Calculated properties

Na2ScInO4 in P2/m, #10 by DFT-r2SCAN → volume per atom 12.0 Å^3/atom
TiVMo6 in P4/mmm, #123 by DFT-r2SCAN → volume per atom 15.3 Å^3/atom
PdUSe6 in P-1, #2 by r2SCAN+rVV10 → volume per atom 24.7 Å^3/atom
C6H7NS in Pc, #7 by r2SCAN+rVV10 → volume per atom 9.9 Å^3/atom [lab value: volume 10.44 Å³/atom (203 K, diffraction)]
C15H16N2O in Cc, #9 by r2SCAN+rVV10 → volume per atom 8.4 Å^3/atom
Y2TiPt4Al3 in P-4m2, #115 by DFT-r2SCAN → volume per atom 18.5 Å^3/atom
Ba2Rh3AgBi4 in P-4m2, #115 by r2SCAN+rVV10 → volume per atom 25.5 Å^3/atom
K2BaZn2Se4 in C2/m, #12 by r2SCAN+rVV10 → volume per atom 30.4 Å^3/atom